First-principles data

Crystal, Symmetry, System, Theory, Remark, Result, lab value
WP2, Cmc21, -2% isotropic strain within the (001) plane, GGA-PBEsol, without LO-TO splitting, highest-frequency Γ mode without LO–TO splitting 548 cm^-1, "unstrained WP2 (Cmc21): highest zone-centre phonon 550 cm⁻¹ (single crystal, Raman scattering)"
ordered W0.75Mo0.25Se0.5Te1.5, P3m1, -, PBEsol+DMFT, -, theoretical band-gap energy 0.00 eV, -
KGaH, R-3m, -, GGA-PBEsol, -, Hill-averaged shear modulus GH 14.61 GPa; modulus of elasticity (Hill average) 35.54 GPa; elastic constant C11 54.30 GPa; elastic constant C12 12.11 GPa; elastic constant C13 8.45 GPa; elastic constant C33 29.73 GPa, -
YSc3Cu4, P4/mmm, using the YSc3Pd4 cell parameters, MS-B86bl, -, "near-Fermi-level density of states (DOS, window half-width ≈ 0.2 eV) 0.618 states/eV per atom", -
TiAl3-type TaPd3, -, under uniaxial strain of +2.4% in the [100] direction, r²SCAN, -, theoretical band-gap energy 0.00 eV, -
NbWS4, P2/m, -, DFT-LDA, -, "near-Fermi-level density of states (DOS, window half-width ≈ 0.2 eV) 0.539 states/eV per atom", -
Cu2ZnSiO4, C2/m, -, PET-MAD-S 1.6 (machine-learned potential), -, "Hill-averaged shear modulus GH 63.53 GPa; modulus of elasticity (Hill average) 168.4 GPa; polycrystalline Poisson's ratio ν (Hill average) 0.326; speed of sound (longitudinal, polycrystalline) 6.560 km/s; polycrystalline shear wave velocity 3.335 km/s; Debye temperature (elastic) 510.8 K", -
Na2Li2TiO4, C2/m, -, r²SCAN+D3(BJ)-ATM, doubtful: it includes the strain energy of another functional's geometry, formation energy -2.45 eV/atom, -
NaRhO2, Fd-3m, -, DD-r²SCANH, -, theoretical band-gap energy 3.28 eV, "NaRhO2 (R-3m): band gap 1.8 eV (298 K, UV-vis diffuse reflectance)"
In5Ga2Sb3As4, R3m, -, r²SCAN+SOC, doubtful: it includes the strain energy of another functional's geometry, formation energy -0.29 eV/atom, -
ordered Mg0.2Zn0.4Cd0.4Te, P1, -, HSE, -, theoretical band-gap energy 2.20 eV, -
TaZnAl2, I4/mmm, -, SevenNet-l3i5 (machine-learned potential), -, lowest optical-branch frequency at the BZ center (negative for an imaginary mode) 100.7 cm^-1, -
LiAgSe, Cmme, using the LiAgS cell parameters, HSE, -, theoretical lowest direct band-gap energy E_dir 3.177 eV, -
ordered Zn0.8Hg0.2S0.2Te0.8, R3m, -, MS0, -, atomic volume 27.6 Å³/atom, -
WMo2S5Se, P3m1, -, r²SCAN, -, electron band mass 0.63 mₑ, -
In2AlN3, P-3m1, +2.4% isotropic strain within the (0001) plane, r²SCAN, -, lattice parameter along the a axis 3.226 Å; lattice constant c 7.729 Å; crystal density 7.119 g cm⁻³; mean distance to the closest neighbouring atom 2.234 Å; minimum distance from N to its nearest neighbors 2.160 Å; maximum first-shell bond length around nitrogen 2.335 Å, -
CdAuSn, F-43m, -, GAM, -, atomic volume 26.5 Å³/atom, -
MgMnP, P4/nmm, -, DFT-LDA, doubtful: it relaxed to a cell whose proportions differ from the given one's by over 8%, magnetic moment 0.11 μB per atom, -
LiHfIrGe, F-43m, "[001], [110] shear strain component = +4.5%", r²SCAN, -, theoretical band-gap energy 1.31 eV, -
ZrSi2C3, Imm2, -, HSE, -, atomic volume 12.1 Å³/atom, -
Ti2Tl, I4/mmm, -, MS1, -, "near-Fermi-level density of states (DOS, window half-width ≈ 0.2 eV) 0.752 states/eV per atom; average Fermi velocity 3.046 10⁵ m/s", -
Sc2SnAs, R-3m, -, GGA-PBEsol, -, compression modulus 77 GPa, -
ordered Cd0.8Mg0.2S0.2Te0.8, R3m, -, PET-MAD-S 1.6+D3(BJ) (machine-learned potential), -, Hill-averaged shear modulus GH 12.52 GPa; modulus of elasticity (Hill average) 34.16 GPa; elastic constant C11 62.33 GPa; elastic constant C12 32.19 GPa; elastic constant C13 29.54 GPa; elastic constant C33 70.73 GPa, -
ordered Mg0.25Zn0.5Cd0.25Te, Pm, -, GGA-PBEsol, doubtful, mean electronic dielectric constant ε∞ 8.147; mean long-wavelength refractive index 2.854, -
ZrPtSn, P-62m, -, HSEsol, -, theoretical band-gap energy 0.00 eV, -
Hg7S2Se3Te2, R3m, using the Cd7S2Se3Te2 cell parameters, r²SCAN, without LO-TO splitting, highest-frequency Γ mode without LO–TO splitting 259 cm^-1, -
Ti4TaCo3, P4/mmm, "+1.6% uniaxial deformation along [110], cell otherwise fixed", PET-OMat-S (machine-learned potential), -, energy difference ΔE with respect to the unstrained lattice 2.476 meV/atom; uniaxial normal stress (compression negative) 3.417 GPa, -
Hf2Zr3In, P4/mmm, -, PET-OMat-S (machine-learned potential), -, "elastic constant C44 56.36 GPa; polycrystalline Poisson's ratio ν (Hill average) 0.321; speed of sound (longitudinal, polycrystalline) 3.793 km/s; polycrystalline shear wave velocity 1.948 km/s; Debye temperature (elastic) 228.8 K", -
ordered YSc0.5In0.5N2, Pmmm, -, GGA-PBEsol, doubtful, total (electronic + ionic) dielectric constant 175.6, -
BaCaMg6La4, I4/mmm, -, HSE, -, formation energy -0.13 eV/atom, -
BaB2HfO6, R-3, -, rVV10, -, theoretical band-gap energy 4.82 eV, -
Ta2Nb2Ru, I4/mmm, -, GGA-PBEsol, -, compression modulus 225 GPa, -